* Hf₂TiSiO₈ [I4̄m2]: DFT-PBE cell volume per atom 11.7 A^3/atom
* NaLiV₂O₆ [C2/c], (001)-plane biaxial strain: +2%: PET-OMat-S (machine-learned potential) cell volume per atom 14.9 A^3/atom [observed: unstrained NaLiV2O6 (C2/c): volume = 13.27 Å³/atom (diffraction)]